{"formula": "Zn3InAlSe3S3", "sg": "P1", "xc": "PET-OMat-S (machine-learned potential)", "volume [Å³ per atom]": 24.0}
{"formula": "Al3P2Bi", "sg": "P-4m2", "xc": "r²SCAN0", "volume [Å³ per atom]": 23.6}
{"formula": "NiPtCu8", "sg": "P4/m", "xc": "EAM (force field)", "volume [Å³ per atom]": 11.6}
{"formula": "SnGeBi2Te5", "sg": "R3m", "xc": "LDA", "volume [Å³ per atom]": 31.5}
{"formula": "SiS2", "sg": "Cc", "xc": "PET-OMAD-S (machine-learned potential)", "volume [Å³ per atom]": 22.9, "experiment": "SiS2 (I-42d): volume 21.34 Å³/atom (diffraction)"}
{"formula": "Li2O", "sg": "Fm-3m", "case": "+1.6% [110] uniaxial strain", "xc": "r²SCAN", "volume [Å³ per atom]": 8.0, "experiment": "unstrained Li2O (Fm-3m): volume 8.18 Å³/atom (diffraction)"}
{"formula": "ordered Ga0.5Al0.5P", "sg": "Pmn21", "xc": "PBEsol", "volume [Å³ per atom]": 20.3}
{"formula": "AlB3N3P", "sg": "Cm", "xc": "r²SCAN", "volume [Å³ per atom]": 9.9}
{"formula": "HfPt", "sg": "Pmma", "xc": "PET-OMat-S (machine-learned potential)", "volume [Å³ per atom]": 18.4, "experiment": "HfPt (Pm-3m): volume 16.85 Å³/atom (diffraction)"}
{"formula": "wurtzite GaP", "sg": "P63mc", "case": "+0.8% uniaxial strain along [11-20]", "xc": "PET-MAD-S 1.6 (machine-learned potential)", "volume [Å³ per atom]": 20.3, "experiment": "unstrained GaP (F-43m): volume 20.24 Å³/atom (diffraction)"}
{"formula": "Li3SbSe3S", "sg": "Cm", "xc": "PBEsol", "volume [Å³ per atom]": 23.8}
{"formula": "HfTaGaC", "sg": "P-3m1", "xc": "PBEsol", "volume [Å³ per atom]": 14.9}
{"formula": "Cu4TiTe4", "sg": "I-42m", "case": "at 4 GPa", "xc": "PBEsol", "volume [Å³ per atom]": 21.7}
{"formula": "Cs3AuI2", "sg": "I4/mmm", "xc": "PET-MAD-S 1.6+D3(BJ) (machine-learned potential)", "volume [Å³ per atom]": 53.2}
{"formula": "Sc2Se3", "sg": "C2/m", "xc": "GAM", "volume [Å³ per atom]": 25.7}
{"formula": "SrCaRh4Sn4", "sg": "Cmmm", "xc": "PBEsol", "volume [Å³ per atom]": 21.7}
{"formula": "CuAgCdSnS2Se2", "sg": "P1", "xc": "AM05", "volume [Å³ per atom]": 24.0}
{"formula": "LaPt2Sn2", "sg": "I4/mmm", "xc": "r²SCAN", "volume [Å³ per atom]": 22.8}
{"formula": "GaPS2Se2", "sg": "C2", "xc": "r²SCAN", "volume [Å³ per atom]": 24.9}
{"formula": "Ge2C3", "sg": "R3m", "xc": "optPBE-vdW", "volume [Å³ per atom]": 11.2}
{"formula": "LaIrAs", "sg": "I41md", "case": "+1% biaxial strain in the (100) plane", "xc": "PET-MAD-S 1.6 (machine-learned potential)", "volume [Å³ per atom]": 22.3}
{"formula": "orthorhombic MgSiN2", "sg": "Pna21", "case": "+0.75% biaxial strain in the (100) plane", "xc": "MS-PBEl", "volume [Å³ per atom]": 10.9}
{"formula": "AgLaCu", "sg": "P4/nmm", "xc": "r²SCAN", "volume [Å³ per atom]": 22.7}
{"formula": "ordered Sn0.5Ge0.5Se2", "sg": "P-42c", "xc": "r²SCAN", "volume [Å³ per atom]": 29.5}